Calculated properties

Calculations on ThCmO2(BO3) [Cm] with r²SCAN yield a volume of 13.2 Å³/atom.
With r²SCAN, we obtain for Zr2Ir [Pnma] a volume of 20.5 Å³/atom.
With r²SCAN, we obtain for LiCu2SnS4 [I-42m] a volume of 19.9 Å³/atom.
Calculations on TlAl2AsO6 [P-3] with r²SCAN+rVV10 yield a volume of 12.2 Å³/atom.
Calculations on Mg3Fe3Ti2O12 [P1] with r²SCAN yield a volume of 10.1 Å³/atom.
Calculations on Pb(IO3)2 (lead iodate) [C2/c] with PBE yield a volume of 18.0 Å³/atom.
Calculations on KAlSi [Pnma] with LAK yield a volume of 22.3 Å³/atom.
Calculations on TaV2W2 [I4/mmm] with r²SCAN yield a volume of 15.2 Å³/atom.
Calculations on Li3CuS2 [Ibam] with PBE yield a volume of 16.2 Å³/atom.
Calculations on CoRu2O6 [P-31m] with r²SCAN+U+rVV10 yield a volume of 10.5 Å³/atom.
Calculations on CuMg4Ni2O8 [P-1] with r²SCAN yield a volume of 9.6 Å³/atom.
Calculations on KEu2InSe4 [Cmmm] with r²SCAN+rVV10 yield a volume of 28.0 Å³/atom.
With r²SCAN+rVV10, we obtain for LiHoS2 [R-3m] a volume of 19.8 Å³/atom.
Calculations on Cu2MgO4 [P-1] with LDA yield a volume of 10.7 Å³/atom.
With r²SCAN+U, we obtain for Rb2KCrO4 [P2_1] a volume of 19.1 Å³/atom.
Calculations on BaAsCl [Pnma] with PBE yield a volume of 29.2 Å³/atom.
Calculations on CsScCl3 [P6_3/mmc] with PBE yield a volume of 30.5 Å³/atom. Experiment gives it a volume of 28.28 Å³/atom (diffraction).
With r²SCAN, we obtain for OsN2 (osmium dinitride) [Pnnm] a volume of 9.1 Å³/atom.
Calculations on BaSrBe2O(BO3)2 [P312] with r²SCAN+rVV10 yield a volume of 11.6 Å³/atom.
Calculations on NbVBr2Cl2 [P2/c] with r²SCAN+U+rVV10 yield a volume of 23.4 Å³/atom.
Calculations on Li2C2O4 [P1] with r²SCAN yield a volume of 9.9 Å³/atom.
With r²SCAN, we obtain for Th2MnAl4 [Cmcm] a volume of 22.3 Å³/atom.
Calculations on Ca2ScInS4 [Cmmm] with r²SCAN+rVV10 yield a volume of 22.7 Å³/atom.
Calculations on BiMoI4Br2 [C2] with r²SCAN+rVV10 yield a volume of 49.3 Å³/atom.